Simulation summary

optB88-vdW gives CsScSeTe in R3m a computed Eg^dir of 1.376 eV.
HSE06 predicts that copper chromium diselenide in R3m (at 10 GPa) has an atomic volume of 17.4 Å³ per atom. Experiment gives CuCrSe2 (R3m) at ambient pressure a volume of 18.89 Å³/atom (diffraction).
WC predicts that NiAs-type barium oxide has a computed band gap of 2.45 eV. When BaO (Fm-3m) is measured, the band gap is 3.95 eV.
HSE06 gives MoRu3Al2 in P4/mmm a computed band gap of 0.00 eV.
PBEsol+SOC predicts that ordered Zr0.5Ti0.5F3 in Fm-3m (remark: not the ground state) has a net magnetization of 0.25 Bohr magnetons per atom.
HSE06 gives Pb4HgS2Se3 in R3m a ΔEf of -0.37 eV/atom.
PBEsol predicts that LaYO2 in R-3m (at 3 GPa) has an atomic volume of 19.8 Å³ per atom.
HSE06 predicts that Hf3PbO8 in Immm has a computed band gap of 2.95 eV.
HSE12 predicts that InGa3PSb3 in P3m1 (+2% uniaxial strain along [0001]) has a tension-positive uniaxial stress of 2.327 GPa.
PBEsol gives ZrNb2Si2C5 in R3m a lowest zone-center optical phonon frequency (negative if imaginary) of 35.97 1/cm.
WC predicts that NaIn3 in I4/mmm has a ΔEf of -0.10 eV/atom.
r2SCAN gives Hf2CP in P63/mmc a ΔEf of -1.26 eV/atom.
PET-OMat-S (machine-learned potential) predicts that CuIn2PSe2 in I-4m2 has an elastic stiffness coefficient c44 of 33.26 GPa, a ν (Hill average) of 0.308, a longitudinal sound speed in the polycrystalline material of 4.109 km s⁻¹, a transverse elastic wave velocity in the polycrystal of 2.166 km s⁻¹ and a Debye temperature (elastic) of 244.3 K.
PBEsol predicts that Pb2CdSn2S5 in R-3m (+0.75% biaxial strain in the (0001) plane) has a lowest zone-center optical phonon frequency (negative if imaginary) of 37.27 1/cm.
PBEsol predicts that CoPt4 in I4/m has an elastic stiffness coefficient c13 of 228.9 GPa, an elastic stiffness coefficient c33 of 352.6 GPa, an elastic stiffness coefficient c44 of 129.1 GPa, a maximum local spin moment of 1.986 Bohr magnetons, a ν (Hill average) of 0.340 and a longitudinal sound speed in the polycrystalline material of 4.517 km s⁻¹.
r2SCAN gives Cs2KCuF6 in Fm-3m (-0.8% biaxial strain in the (111) plane) a lowest zone-center optical phonon frequency (negative if imaginary) of 68.20 1/cm.
LDA predicts that Hf2Ta2C3N in Pmmm has a computed band gap of 0.00 eV.
r2SCAN gives K2CaCl4 in C2/m (+1% biaxial strain in the (010) plane) a computed Eg^dir of 5.821 eV.
r2SCAN predicts that Hg2InAlI4 in P1 (remark: without LO-TO splitting) has a top zone-centre optical mode of 337 1/cm.
revTPSS predicts that Ti2Se in P4/nmm has an atomic volume of 17.5 Å³ per atom. Experiment gives Ti2Se (Pnnm) a volume of 16.46 Å³/atom (diffraction).
HSE06 gives BeCdO2 in I-42d (at 3 GPa) a computed Eg^dir of 3.061 eV.
MACE-MPA-0 (machine-learned potential) predicts that MgHfPtZn in F-43m (+1.5% biaxial strain in the (001) plane, other dimensions held) has a lowest zone-center optical phonon frequency (negative if imaginary) of 78.67 1/cm.
AM05 gives SrPb2S3 in P-3m1 a ΔEf of -1.18 eV/atom.
PET-OMat-S (machine-learned potential) predicts that NiCu4 in I4/m (on the lattice of PdCu4) (remark: without LO-TO splitting) has a top zone-centre optical mode of 196 1/cm.
PBEsol predicts that TiNb4 in R-3m (remark: without LO-TO splitting) has a top zone-centre optical mode of 211 1/cm.
r2SCAN gives Mo3Co3Al2 in R32 (at 12 GPa) a relative volume change of -4.859 %.
HSE06 predicts that In2SbTe in P4/mmm has an atomic volume of 28.8 Å³ per atom.
LDA predicts that Ti2NiAl3 in R-3m has a density of states N(E) averaged over approximately EF ± 0.2 eV of 1.084 states/eV per atom.
MACE-MPA-0 (machine-learned potential) predicts that Nb2GaAl3 in R-3m (at 3 GPa) has a lowest zone-center optical phonon frequency (negative if imaginary) of 85.21 1/cm.
LDA gives LaZr3N4 in Pm-3m an atomic volume of 13.0 Å³ per atom.
PBEsol gives Sr2CoZnO2Se2 in P3m1 (-1.5% uniaxial strain along [11-20]) (remark: not the ground state) a strain energy Es of 1.039 meV per atom and a tension-positive uniaxial stress of -1.190 GPa.
WC gives gray antimony (Sb) (+3% biaxial strain in the (10-10) plane, other dimensions held) a density of states N(E) averaged over approximately EF ± 0.2 eV of 0.093 states/eV per atom.